First-principles data

[GW (G0W0 from PBE)] GaInN2 (space group P-4m2, tetragonal): calculated band gap = 0.92 eV; vs measured: In0.5Ga0.5N (alloy, wurtzite, P63mc): band gap 1.75 eV (film, 295 K, optical absorption)
[HSE06@PBE] aluminium arsenide: calculated band gap = 2.10 eV; vs measured: band gap 2.16 eV